Task: estimate the LAK result for Ag3Bi (Pm-3m, cubic) (remark: doubtful: differences from other cells or methods may come from unequal k-meshes, smearings or other settings; without LO-TO splitting).
Answer: highest zone-center phonon 106 cm⁻¹

When unstrained SiO2 (P42/mnm) is measured, the highest zone-centre phonon is 966.2 cm⁻¹ (Raman).
Task: estimate the DFT (LDA) result for SiO2 (Fd-3m, cubic) (uniaxial strain ∥ [111]: +2.4%) (remark: without LO-TO splitting).
Answer: highest zone-center phonon 1172 cm⁻¹

Q: What does DFT (PBE) give for a sheet of Zn2NBr (+1% biaxial strain in its plane) (remark: without LO-TO splitting)?
A: The highest zone-center phonon is 586 cm⁻¹.

Q: What does DFT (PBEsol) give for Mg3Sb2 (P-3m1) (remark: without LO-TO splitting)?
A: The highest zone-center phonon is 247 cm⁻¹.

Q: What does DFT (PBE) give for ZrN (Fm-3m, cubic) (with the lattice vectors of TiN) (remark: without LO-TO splitting)?
A: The highest zone-center phonon is 710 cm⁻¹.

Q: What does PET-OMAD-S (machine-learned potential) give for ZnPbSSe (R3m, rhombohedral) (remark: without LO-TO splitting)?
A: The highest zone-center phonon is 214 cm⁻¹.

Q: What does MACE-MPA-0 (machine-learned potential) give for CoNiAl2 (P2/m, monoclinic) (remark: without LO-TO splitting)?
A: The highest zone-center phonon is 348 cm⁻¹.

Q: What does DFT (PBEsol) give for CaYSbS (P4/mmm, tetragonal) (remark: without LO-TO splitting)?
A: The highest zone-center phonon is 269 cm⁻¹.